trigonal Sr3TaGa2O9 (P-3m1), neutral strontium vacancy (site 1 of 2), calculated in a cell of 30 atoms; PBEsol; density of states within about 0.4 eV of the Fermi energy 0.626 states/eV per atom
tetragonal WRh2Al (P4/mmm), neutral rhodium vacancy, calculated in a cell of 32 atoms; PBEsol; density of states within about 0.4 eV of the Fermi energy 0.424 states/eV per atom
tetragonal Ti4VPd3 (P4/mmm), (1 1 0) face, film 4.1 angstroms in thickness; r2SCAN; mean distance to the closest neighbouring atom 2.577 Å; geometric slab thickness excluding atomic radii 2.237 Å; closest atom–atom distance 2.462 Å
rhombohedral PtPdAgB (R3m); mBEEF; density of states within about 0.4 eV of the Fermi energy 0.229 states/eV per atom
NdSBr (P21/c), (010) surface, 10.5 Å film; PBEsol; ionization energy 3.62 eV
orthorhombic Si2Se (Cmcm), two-dimensional crystal, number of layers: 3; LDA; workfunction 4.83 eV
RbNiBr3 (P63/mmc), (11-20) surface, 10.9 Å film; HSEsol (remark: not the ground state); ionization energy 6.68 eV
HfSnSSe3 (P2/m), Ga substituting for Sn (next to 2 S and 4 Se), 1 in 4; r2SCAN-L (remark: doubtful: it includes the strain energy of another functional's geometry); substitution energy E_sub 0.49 eV
hexagonal Au2InGa2 (P6_3/mmc), neutral gold vacancy, calculated in a cell of 30 atoms; PBEsol; density of states within about 0.4 eV of the Fermi energy 0.362 states/eV per atom
rhombohedral PtPdNi2 (R-3m), (11-20) face, film 8.0 angstroms in thickness; r2SCAN; net magnetization 0.66 μB/atom
monoclinic Cs4Rb4ZnHgBi4 (C2/m); DD-RSH-CAM; calculated band gap 1.26 eV
trigonal Hf3Sn2S3Se7 (P3m1), neutral selenium vacancy (site 5 of 7), 45-site supercell, all Δμ = 0 relative to the elemental phases; SevenNet-0+D3(BJ) (machine-learned potential); defect formation enthalpy ΔH_f 1.07 eV
monoclinic K2AcBiSe4 (P2/m), lanthanum dopant on an actinium site, 1 out of 4; HISS; calculated largest energy gap near the Fermi level 2.539 eV; calculated ε(lowest unoccupied) − ε(highest occupied) 2.539 eV
MgB4 (Pnma), Ni substituting for B (4-fold site), 1 in 32; HSE06; calculated ε(lowest unoccupied) − ε(highest occupied) 0.000 eV
monoclinic Na3ScF6; HSEsol; calculated largest energy gap near the Fermi level 9.231 eV; calculated ε(lowest unoccupied) − ε(highest occupied) 9.231 eV
β-MoTe2; rVV10; V/N 26.7 Å3/atom [experimental value: MoTe2 (P63/mmc): volume 24.96 Å³/atom (diffraction)]
hexagonal delafossite YCuO2; r2SCAN; length of lattice vector a 3.531 Å; c 11.37 Å; volumetric mass density 4.990 g/cm^3; mean distance to the closest neighbouring atom 1.933 Å; mean separation ⟨d⟩ between yttrium and its 6 closest neighbors 2.282 Å [experimental value: a = 3.522, c = 11.42 Å (powder)]
AlB2-type TiB2 (P6/mmm), bromine dopant on a boron site, 1 out of 16; rSCAN; substitution energy E_sub 10.41 eV
chalcopyrite CuBS2, lithium dopant on a boron site, 1 out of 10; HSE06 (remark: doubtful: it includes the strain energy of another functional's geometry); substitution energy E_sub 0.80 eV
MgZnSe2 (P-6m2); r2SCAN; V/N 23.5 Å3/atom
triclinic V3W3Mo (P-1), (0 1 0) face, film 12.6 angstroms in thickness; r2SCAN+SOC; calculated band gap 0.00 eV
monoclinic ordered Zr0.5Ti0.5O2 (P2/c), (0 1 0) face, film 5.1 angstroms in thickness; LAK (remark: doubtful: it includes the strain energy of another functional's geometry); surface energy 0.64 J/m²
cubic Ca3InO (Pm-3m); MACE-MPA-0 (machine-learned potential); isotropic shear modulus μ (Hill approximation) 27.07 GPa; modulus of elasticity (Hill average) 68.72 GPa; elastic constant C11 64.85 GPa; elastic constant C12 42.09 GPa; elastic constant C44 47.73 GPa; Poisson's ratio (Hill) 0.269
rhombohedral Ca4PdAu2Ag (R-3m), neutral palladium vacancy, calculated in a cell of 32 atoms; LDA; density of states within about 0.4 eV of the Fermi energy 0.587 states/eV per atom
rhombohedral Sn3Si4Ge7 (R3), neutral germanium vacancy (site 2 of 3), 28-site supercell, all Δμ = 0 relative to the elemental phases; PET-OMat-S (machine-learned potential) (remark: doubtful: a label or description may not fit the structure that was computed); defect formation enthalpy ΔH_f 2.49 eV
orthorhombic PtAl3InGa (I2_12_12_1); MACE-MPA-0 (machine-learned potential); polycrystalline transverse sound velocity 2.143 km/s; Θ_D (elastic) 266.4 K
Y5SbBi4 (Immm); r2SCAN+SOC; density of states within about 0.4 eV of the Fermi energy 0.159 states/eV per atom
L12 ScRh3, (1 1 1) face, film 6.7 angstroms in thickness; r2SCAN; density of states within about 0.2 eV of the Fermi energy 1.102 states/eV per atom
hexagonal LaSF (P-6m2), (11-20) face, film 16.4 angstroms in thickness; r2SCAN+rVV10; calculated band gap 2.17 eV [experimental value: bulk LaSF (P4/nmm): optical gap 2.8 eV (at an unstated temperature)]
AgCu (P4/mmm); SevenNet-l3i5 (machine-learned potential) (remark: without LO-TO splitting); highest optical phonon frequency at Γ 231 cm^-1
monoclinic KAuS3 (C2/c), (0 0 1) face, film 13.8 angstroms in thickness; WC; E_vac − E_CBM 3.00 eV
orthorhombic InGa2As3 (Pmm2), silicon dopant on a gallium site (site 2 of 3), 1 out of 8; LDA; calculated ε(lowest unoccupied) − ε(highest occupied) 0.000 eV